monoclinic CuCdAlSe₃ (Cm) by HSE06 → unit cell dimension a 13.51 Å, b-axis lattice constant 4.049 Å, c 5.837 Å, density 5.066 g/cm3, average distance from each atom to its closest neighbor 2.433 Å, conventional-cell β 115.4 degrees
C10H8BrN3O2 (P21/m) by r2SCAN+D3(BJ) → unit cell dimension a 6.921 Å, c 11.37 Å, density 1.842 g/cm3, average distance from each atom to its closest neighbor 1.202 Å, conventional-cell β 106.1 degrees
monoclinic GaAl₂P₃ (Cc), under uniaxial strain of -1% in the [100] direction by HSE06 → unit cell dimension a 6.630 Å, b-axis lattice constant 11.64 Å, c 6.691 Å, density 2.949 g/cm3, average distance from each atom to its closest neighbor 2.358 Å, minimum first-shell coordination distance d_min of Al 2.357 Å
tetragonal TmMn₂Ge₂ (I4/mmm), biaxially strained by -3% in the (110) plane by PBEsol → unit cell dimension a 3.858 Å, c 10.36 Å, density 9.140 g/cm3, average distance from each atom to its closest neighbor 2.474 Å, minimum first-shell coordination distance d_min of Mn 2.359 Å, distance from Mn to its farthest first-shell neighbor 2.359 Å [expt.: unstrained TmMn2Ge2 (I4/mmm): a = 3.954, c = 10.823 Å (polycrystal, 300 K, powder X-ray diffraction)]
rhombohedral Fe₂CoPd₃Ni₂ (R3m), pressurized to 3 GPa by r2SCAN → unit cell dimension a 2.634 Å, c 50.35 Å, density 9.999 g/cm3, average distance from each atom to its closest neighbor 2.520 Å, minimum first-shell coordination distance d_min of Pd 2.606 Å, distance from Pd to its farthest first-shell neighbor 2.826 Å
trigonal HfZr₃Se₆Te₂ (P3m1) by r2SCAN+D3(BJ) → unit cell dimension a 3.822 Å, c 25.37 Å, density 6.112 g/cm3, average distance from each atom to its closest neighbor 2.717 Å, minimum first-shell coordination distance d_min of Zr 2.667 Å, distance from Zr to its farthest first-shell neighbor 2.905 Å
Sr2Cu2ZnO2Se2 (I4/mmm) by PBEsol → unit cell dimension a 4.038 Å, c 18.11 Å, density 6.271 g/cm3, average distance from each atom to its closest neighbor 2.353 Å [expt.: a = 4.065, c = 18.375 Å (powder neutron diffraction)]
tetragonal HfCuSi₂ (P4/nmm) by r2SCAN → unit cell dimension a 3.666 Å, c 8.961 Å, density 8.223 g/cm3, average distance from each atom to its closest neighbor 2.524 Å [expt.: a = 3.732, c = 8.99 Å (AsCuSiZr type, X-ray diffraction)]
triclinic C₁₂H₁₂Br₂Cl₂CuN₂ (P1̄), biaxially strained by +1.5% in the (001) plane by HSE06+D3 → unit cell dimension a 6.280 Å, b-axis lattice constant 7.488 Å, c 9.504 Å, density 2.050 g/cm3, average distance from each atom to its closest neighbor 1.293 Å, minimum first-shell coordination distance d_min of H 1.084 Å [expt.: C12H12Br2Cl2CuN2 (P-1): a = 6.095, b = 7.472, c = 9.565 Å (single crystal, 111 K, single-crystal X-ray diffraction, on the paper's own axes)]
tetragonal FeNi₉Cu₂ (P4/mmm) by r2SCAN → unit cell dimension a 3.512 Å, c 10.47 Å, density 9.141 g/cm3, average distance from each atom to its closest neighbor 2.471 Å, minimum first-shell coordination distance d_min of Fe 2.470 Å, distance from Fe to its farthest first-shell neighbor 2.483 Å
monoclinic TlRbLi₂TeSe (Pm), biaxially strained by +1.5% in the (001) plane by PBEsol → unit cell dimension a 7.778 Å, b-axis lattice constant 4.688 Å, c 18.38 Å, density 5.057 g/cm3, average distance from each atom to its closest neighbor 2.885 Å, minimum first-shell coordination distance d_min of Te 2.769 Å
monoclinic Sc₃GaAl₄N₈ (Cm), biaxially strained by +2% in the (010) plane by HSE06 → unit cell dimension a 21.46 Å, b-axis lattice constant 3.218 Å, c 5.869 Å, density 3.615 g/cm3, average distance from each atom to its closest neighbor 1.948 Å, minimum first-shell coordination distance d_min of Ga 1.935 Å
BaNi2Si (Pmmn) by r2SCAN → unit cell dimension a 4.031 Å, b-axis lattice constant 6.491 Å, c 6.036 Å, density 5.947 g/cm3, average distance from each atom to its closest neighbor 2.528 Å [expt.: a = 4.068, b = 6.58, c = 5.976 Å (X-ray diffraction, on the paper's own axes)]
monoclinic In₄GaAlN₃As₃ (Cm), pressurized to 10 GPa by r2SCAN → unit cell dimension a 6.315 Å, b-axis lattice constant 10.89 Å, c 6.209 Å, density 6.398 g/cm3, average distance from each atom to its closest neighbor 2.111 Å, minimum first-shell coordination distance d_min of N 1.912 Å
IrCuAl2 (Cmme), at 3 GPa by r2SCAN → unit cell dimension a 5.048 Å, b-axis lattice constant 8.015 Å, c 5.176 Å, density 9.824 g/cm3, average distance from each atom to its closest neighbor 2.531 Å, minimum first-shell coordination distance d_min of Ir 2.545 Å [expt.: IrCuAl2 (Cmme): a = 5.065 Å (X-ray powder diffraction, on the paper's own axes)]
bcc Sb by r2SCAN → unit cell dimension a 3.773 Å, density 7.529 g/cm3, average distance from each atom to its closest neighbor 3.267 Å, minimum first-shell coordination distance d_min of Sb 3.267 Å, distance from Sb to its farthest first-shell neighbor 3.267 Å [expt.: Sb (hexagonal, R-3m): density 6.69 g/cm³ (293 K)]
cubic BaCrF₆ (Fm3̄m), spin spiral with a rotation angle of 120° by PBEsol → unit cell dimension a 8.766 Å, density 2.991 g/cm3, average distance from each atom to its closest neighbor 1.916 Å
monoclinic SO₂ (P2₁) by HSE06+D3 → unit cell dimension a 4.126 Å, b-axis lattice constant 4.447 Å, c 6.535 Å, density 1.812 g/cm3, average distance from each atom to its closest neighbor 1.423 Å, conventional-cell β 101.7 degrees [expt.: SO2 (phase not stated): density 1.9 g/cm³]
hexagonal CoCuAl₆ (P6̄m2) by r2SCAN → unit cell dimension a 4.210 Å, c 7.496 Å, density 4.104 g/cm3, average distance from each atom to its closest neighbor 2.432 Å
monoclinic Sc₄SbTe₄ (C2/m) by r2SCAN → unit cell dimension a 13.81 Å, b-axis lattice constant 4.140 Å, c 10.19 Å, density 5.347 g/cm3, average distance from each atom to its closest neighbor 2.914 Å, conventional-cell β 120.1 degrees
hexagonal Ba₅As₃ (P6₃/mcm), biaxially strained by +3% in the (0001) plane by r2SCAN → unit cell dimension a 9.794 Å, c 7.504 Å, density 4.856 g/cm3, average distance from each atom to its closest neighbor 3.407 Å, minimum first-shell coordination distance d_min of As 3.352 Å, distance from As to its farthest first-shell neighbor 3.571 Å
tetragonal GdMnRuGe₂ (I4̄m2), biaxially strained by +3% in the (001) plane by PBEsol → unit cell dimension a 4.127 Å, c 10.29 Å, density 8.684 g/cm3, average distance from each atom to its closest neighbor 2.591 Å, minimum first-shell coordination distance d_min of Gd 3.181 Å, distance from Gd to its farthest first-shell neighbor 3.299 Å
rhombohedral Hf₂Nb₂WC₅ (R3m), biaxially strained by +0.8% in the (0001) plane by r2SCAN → unit cell dimension a 3.220 Å, c 38.85 Å, density 11.23 g/cm3, average distance from each atom to its closest neighbor 2.253 Å, minimum first-shell coordination distance d_min of C 2.214 Å, distance from C to its farthest first-shell neighbor 2.308 Å
hexagonal YNi₂Ga (P6₃/mmc) by r2SCAN → unit cell dimension a 4.111 Å, c 8.911 Å, density 7.029 g/cm3, average distance from each atom to its closest neighbor 2.509 Å
rhombohedral Mg₂SnHg₂S₅ (R3m), pressurized to 8 GPa by r2SCAN → unit cell dimension a 3.731 Å, c 46.41 Å, density 6.491 g/cm3, average distance from each atom to its closest neighbor 2.611 Å, minimum first-shell coordination distance d_min of S 2.534 Å, distance from S to its farthest first-shell neighbor 2.788 Å
orthorhombic FePtPdNi (Pmm2) by PBEsol → unit cell dimension a 3.767 Å, b-axis lattice constant 3.773 Å, c 11.03 Å, density 13.21 g/cm3, average distance from each atom to its closest neighbor 2.598 Å, minimum first-shell coordination distance d_min of Ni 2.548 Å
rhombohedral CsTmS₂ (R3̄m) by PBEsol → unit cell dimension a 4.025 Å, c 23.59 Å, density 5.506 g/cm3, average distance from each atom to its closest neighbor 2.897 Å, minimum first-shell coordination distance d_min of Cs 3.428 Å, distance from Cs to its farthest first-shell neighbor 3.428 Å [expt.: a = 4.022, c = 23.941 Å]
tetragonal UPt₂In (I4/mmm) by PBEsol → unit cell dimension a 4.760 Å, c 6.753 Å, density 16.13 g/cm3, average distance from each atom to its closest neighbor 2.918 Å, minimum first-shell coordination distance d_min of U 2.918 Å, distance from U to its farthest first-shell neighbor 2.918 Å
monoclinic LaYAg₃Zn (Cm), biaxially strained by +1% in the (100) plane by r2SCAN → unit cell dimension a 10.78 Å, b-axis lattice constant 4.707 Å, c 7.258 Å, density 7.513 g/cm3, average distance from each atom to its closest neighbor 2.835 Å, minimum first-shell coordination distance d_min of Zn 2.647 Å
rhombohedral Mg₄Sn₃Se₅Te₂ (R3m) by r2SCAN → unit cell dimension a 4.118 Å, c 71.57 Å, density 5.230 g/cm3, average distance from each atom to its closest neighbor 2.880 Å
monoclinic WNb₃S₇Te (Pm), pressurized to 1.5 GPa by r2SCAN+rVV10 → unit cell dimension a 5.757 Å, b-axis lattice constant 3.329 Å, c 12.31 Å, density 5.731 g/cm3, average distance from each atom to its closest neighbor 2.463 Å, minimum first-shell coordination distance d_min of S 2.396 Å
ZnV2O6 (C2) by PBEsol → unit cell dimension a 9.785 Å, b-axis lattice constant 3.600 Å, c 6.737 Å, density 3.716 g/cm3, average distance from each atom to its closest neighbor 1.737 Å, conventional-cell β 97.40 degrees [expt.: density 4350 kg/m³]